DFT results

Cu(OH)Cl (P21/c)
functional: HSE06 hybrid DFT
calculated VBM–CBM gap: 3.31 eV
experimental value: optical gap 2.4 eV (roughly, taking the absorption edge as indirect, at room temperature, by optical absorption, on a powder)

GaV₂Cl₇ (R-3, rhombohedral)
functional: r²SCAN+rVV10
calculated VBM–CBM gap: 2.33 eV